Simulation summary

YGa3N4 in Cmmm
functional: GGA-PBE
formation energy: -0.33 eV/atom

GaB3N2P2 in Cm
functional: PBE+D3(BJ)
formation energy: -0.19 eV/atom

InN in F-43m
functional: HSEsol
calculated E_gap: 0.48 eV
measured: band gap = 0.61 eV (zincblende, direct)

trigonal ordered AlAs0.5P0.5 in P3m1, ordering with P3m1 symmetry, 17% of pairs unlike
functional: LDA
average volume per atom: 21.3 Å³ per atom

trigonal MgCd5Se3Te3 in P3m1
functional: GGA-PBEsol
elastic constant C13: 30.86 GPa
elastic constant C33: 71.63 GPa
elastic constant C44: 11.65 GPa
Voigt-Reuss-Hill Poisson ratio ν_VRH: 0.358
longitudinal wave speed cL in a polycrystal: 3.405 km s⁻¹
speed of sound (shear waves, polycrystal): 1.599 km s⁻¹

tetragonal NaMgAs in P4/nmm
functional: GGA-PBEsol
average volume per atom: 22.7 Å³ per atom
measured: volume = 23.26 Å³/atom (diffraction)

hexagonal ordered Si0.5Ge0.5 in P63/mmc
functional: PW91
remark: doubtful: it includes the strain energy of another functional's geometry
energy per atom referenced to the P3m1 structure: 346.3 meV/atom

Hf3NbN4 in P4/mmm
functional: GGA-PBEsol
mean density of states in a window of roughly ±0.2 eV centred on EF: 0.341 states/eV per atom